Calculated properties

monoclinic ordered Ta<sub>0.5</sub>Nb<sub>0.5</sub>MoS<sub>4</sub> (Pm) (uniaxially strained by -2.4% along [010]) was studied in r2SCAN+rVV10, where its calculated band gap equals 0.00 eV. TaMoN2 (P-6m2) (at 4 GPa) was studied in DFT (LDA), where its calculated band gap equals 0.00 eV. Within DFT-PBE, spinel MgIn2O4 (Fd-3m) (at 10 GPa) is found to have a calculated band gap of 2.34 eV. orthorhombic In<sub>2</sub>ScN<sub>3</sub> (indium scandium nitride) (Cmc2<sub>1</sub>) was studied in DFT-PBE, where its calculated band gap equals 1.48 eV. Within SCAN, monoclinic In<sub>6</sub>AlSb<sub>7</sub> (indium aluminum antimonide) (Cm) is found to have a calculated band gap of 0.00 eV. Within DFT-HSE06, Hf2ZrTiO8 (I-42m) is found to have a calculated band gap of 5.06 eV. Within WC, rhombohedral ordered Cs<sub>0.5</sub>K<sub>0.5</sub>Cl<sub>0.5</sub>I<sub>0.5</sub> (R3m) (under +3.38% shear between [1-100] and [0001]) is found to have a calculated band gap of 3.78 eV. orthorhombic TiSiO<sub>4</sub> (Cmmm) was studied in GW (G0W0 from PBEsol), where its calculated band gap equals 2.94 eV. orthorhombic ordered GaP<sub>0.75</sub>Sb<sub>0.25</sub> (Amm2) was studied in PBE+SOC (remark: doubtful: the gap is so narrow that the bands may be crossed or inverted), where its calculated band gap equals 0.05 eV. Within DFT (LDA), a 2D sheet of ordered Sb<sub>2</sub>S<sub>1.5</sub>Se<sub>0.5</sub>Te (ε = +4% along the shortest lattice translation, zero transverse strain) is found to have a calculated band gap of 0.45 eV. hexagonal WS<sub>2</sub> (tungsten sulfide) (P6<sub>3</sub>/mmc) (uniaxially strained by +1.5% along [1-100]) was studied in GW (G0W0 from PBE), where its calculated band gap equals 1.25 eV. Experiment gives WS2 (layered van der Waals crystal, P63/mmc) a band gap of 1.4 eV (300 K, ionic liquid-gated ambipolar transistor transfer curves). cubic ZrO2 (Fm-3m) was studied in GW (G0W0 from PBEsol), where its calculated band gap equals 4.82 eV. In the lab, it shows a band gap of 5.8 eV (cubic fluorite, indirect). trigonal ordered Hf<sub>0.5</sub>Ti<sub>0.5</sub>SiC<sub>2</sub> (P3m1) ((0001) plane strained biaxially by +3%) was studied in vdW-DF-cx, where its calculated band gap equals 1.07 eV. Within DFT-HSE06, CdMgSTe (R3m) is found to have a calculated band gap of 1.53 eV. Within DFT (LDA), orthorhombic intermetallic WAl (Cmme) is found to have a calculated band gap of 0.00 eV. Within GW (G0W0 from PBE), tetragonal ordered Hf<sub>0.5</sub>Zr<sub>0.5</sub>O<sub>2</sub> (P-4m2) (uniaxially strained by -1.5% along [001]) is found to have a calculated band gap of 5.69 eV. Within PBE0@PBE, orthorhombic Zr<sub>2</sub>Pb<sub>4</sub>Sb<sub>2</sub>O<sub>13</sub> (Imm2) is found to have a calculated band gap of 3.25 eV. orthorhombic NbVO<sub>2</sub>Se<sub>2</sub> (Cmmm) was studied in DFT-HSE06, where its calculated band gap equals 0.00 eV. Within AM05, tetragonal intermetallic Ta<sub>2</sub>Co (I4/mcm) is found to have a calculated band gap of 0.00 eV. Experiment gives it a band gap of 0 eV (C16, a metal, no gap). orthorhombic Sb2Se3 (Pnma) (-0.75% biaxial strain in the (100) plane) was studied in HSE06@PBE, where its calculated band gap equals 1.33 eV. When unstrained Sb2Se3 (Pnma) is measured, the band gap is 1.2 eV (300 K). Within HSE06@PBE, rhombohedral InGaO<sub>3</sub> (indium gallium oxide) (R3c) is found to have a calculated band gap of 3.57 eV. Measurements on InGaO3 (β-Ga2O3 type, C2/m) find a band gap of 3.3 eV (approximate). trigonal ordered Ga<sub>0.5</sub>In<sub>0.5</sub>N (P3m1) was studied in DFT-PBEsol, where its calculated band gap equals 0.30 eV. As measured, Ga0.5In0.5N (alloy, wurtzite, P63mc) has a band gap of 1.75 eV (film, 295 K, optical absorption). Within DFT-PBEsol, monoclinic LaScO<sub>3</sub> (lanthanum scandium oxide) (C2/m) ((100) plane strained biaxially by -1.5%) is found to have a calculated band gap of 3.02 eV. Experimentally, unstrained LaScO3 (Pnma) has a band gap of 6.0 eV (onset of optical conductivity). rhombohedral ZnSnO<sub>3</sub> (zinc tin oxide) (R32) (5 GPa) was studied in LDA+U, where its calculated band gap equals 1.74 eV. Experimentally, ZnSnO3 (R-3) at ambient pressure has an optical gap of 3.7 eV (at an unstated temperature, by optical absorption). GaB3N2P2 (Pmm2) (at 8 GPa) was studied in DFT (LDA), where its calculated band gap equals 0.40 eV. monoclinic PbSiO<sub>4</sub> (P2<sub>1</sub>) was studied in PBE0, where its calculated band gap equals 3.14 eV. Within HSE06@PBE, rhombohedral ordered Sn<sub>0.5</sub>Ge<sub>2.5</sub>N<sub>4</sub> (R-3m) ((11-20) plane strained biaxially by -0.8%) is found to have a calculated band gap of 2.68 eV. Within DFT-PBEsol, γ-Si<sub>3</sub>N<sub>4</sub> (Fd-3m) is found to have a calculated band gap of 3.28 eV. Experiment gives it a band gap of 5.05 eV (γ, spinel). rhombohedral ZrWN<sub>2</sub> (zirconium tungsten nitride) (R-3m) was studied in LAK, where its calculated band gap equals 0.00 eV. Within DFT-PBEsol, Ti2Ni2GeSi3 (Pm) (+3% biaxial strain in the (001) plane, other dimensions held) is found to have a calculated band gap of 0.00 eV. Within DFT-PBE, rhombohedral TiMg<sub>2</sub>SiO<sub>6</sub> (R3) is found to have a calculated band gap of 3.40 eV. Within DFT-PBE, orthorhombic ordered Cd<sub>0.25</sub>Hg<sub>0.75</sub>S<sub>0.25</sub>Te<sub>0.75</sub> (Pmm2) (uniaxially strained by +1.5% along [100]) is found to have a calculated band gap of 0.00 eV.